Calculated properties

NiCu3Al8 in C2
functional: SevenNet-0 (machine-learned potential)
volume: 14.7 Å^3/atom

Ga4Te2SeS in P3m1, #156
functional: PBE+D3(BJ)
volume: 26.4 Å^3/atom

HfZrPtAl in F-43m, #216
functional: PET-OMat-S (machine-learned potential)
volume: 18.4 Å^3/atom

Cd8Se3Te5 in Pm, -2.4% uniaxial strain along [010]
functional: MACE-MPA-0+D3(BJ) (machine-learned potential)
volume: 32.4 Å^3/atom

TaVO5 in I4mm, #107, under 4 GPa pressure
functional: vdW-DF-C09
volume: 16.5 Å^3/atom
measured: TaVO5 (Pnma) at ambient pressure: volume = 16.19 Å³/atom (diffraction)

tin disulfide (SnS2) in Fd-3m, #227
functional: GGA-PBEsol
volume: 23.1 Å^3/atom

La2PtAlPb2 in Imm2, #44
functional: revPBE
volume: 28.6 Å^3/atom

MnTe in Cmcm, -2% uniaxial strain along [010]
functional: MACE-MPA-0 (machine-learned potential)
remark: doubtful: it relaxed to a cell whose proportions differ from the given one's by over 8%
volume: 23.8 Å^3/atom
measured: unstrained MnTe (P63/mmc): volume = 25.20 Å³/atom (diffraction)

MnNi4Zn3O8 in C2/m, #12
functional: PBE+U
volume: 9.9 Å^3/atom

zinc indium selenide (ZnIn2Se4) in Fmm2, #42
functional: GGA-PBEsol
volume: 26.6 Å^3/atom
measured: ZnIn2Se4 (I-4): volume = 26.60 Å³/atom (diffraction)

NaYC2O6 in C2, #5, uniaxial [100] strain of -1.6%
functional: GGA-PBE
volume: 12.4 Å^3/atom

wurtzite indium phosphide, under 1 GPa pressure
functional: PET-MAD-S 1.6 (machine-learned potential)
volume: 25.3 Å^3/atom
measured: InP (F-43m) at ambient pressure: volume = 25.27 Å³/atom (diffraction)

ordered In0.5Al0.5As in P-6m2, #187
functional: r²SCAN
volume: 25.0 Å^3/atom

Mg2GeO2S2 in Cm, +2.4% biaxial strain in the (001) plane
functional: GGA-PBEsol
volume: 15.7 Å^3/atom

In3GaO6 in R3, +1% biaxial strain in the (0001) plane
functional: r²SCAN
volume: 12.1 Å^3/atom

ZrWAg2S4 in P3m1, #156, under 1.5 GPa pressure
functional: vdW-DF
volume: 19.9 Å^3/atom

CdHgH2F2 in Cmmm, #65
functional: PBE+D3(BJ)
volume: 14.4 Å^3/atom

MgCd3Zn2S6 in P3m1, -1.5% uniaxial strain along [1-100]
functional: PET-OMat-S (machine-learned potential)
volume: 23.5 Å^3/atom

lead tetrafluoride (PbF4) in I4/mmm, #139, under 4 GPa pressure
functional: PBEsol+D3(BJ)
volume: 12.9 Å^3/atom
measured: PbF4 (I4/mmm) at ambient pressure: volume = 14.48 Å³/atom (diffraction)

Mg7S6Se in Imm2, #44
functional: LDA
volume: 22.9 Å^3/atom

BiSb5Te6 in P3m1, #156, uniaxial [11-20] strain of -0.5%
functional: PBE+D3(BJ)
volume: 31.4 Å^3/atom

germanium antimonide (GeSb) in Fm-3m, #225, +1% (001) biaxial strain
functional: GGA-PBE
volume: 25.1 Å^3/atom

PrAlSn in I41md
functional: GGA-PBE
volume: 26.5 Å^3/atom

WMoP2Cl2 in P-6m2, #187
functional: rev-vdW-DF2
volume: 17.3 Å^3/atom